First-principles data

formula & space group & method & remark & ω_max(Γ) [1/cm] & measured \\
\hline
tetragonal KNbO₃ & - & PBEsol & without LO-TO splitting & 584 & KNbO3 (orthorhombic perovskite, Amm2): highest zone-centre phonon = 602 cm⁻¹ (ceramic, 300 K, Raman scattering) \\
ordered Co₂In₀.₅Al₀.₅ & P6̄m2 & PET-OMat-S (machine-learned potential) & without LO-TO splitting & 306 & - \\
ordered Ta₀.₅Nb₀.₅Re & C2/m & PET-OMat-S (machine-learned potential) & without LO-TO splitting & 258 & - \\
Mg₃HgS₃Se & Pm & PET-OMat-S+D3(BJ) (machine-learned potential) & without LO-TO splitting & 355 & - \\
MgZnO2 & P3m1 & PBE & without LO-TO splitting & 516 & - \\
RuCo7 & Amm2 & SevenNet-l3i5 (machine-learned potential) & without LO-TO splitting & 282 & - \\
vacancy-ordered double perovskite Rb₂TeCl₆ & - & PBEsol & without LO-TO splitting & 289 & highest zone-centre phonon = 300 cm⁻¹ (powder, Raman) \\
KLaHf₂S₆ & P4/mmm & MACE-MPA-0 (machine-learned potential) & without LO-TO splitting & 412 & - \\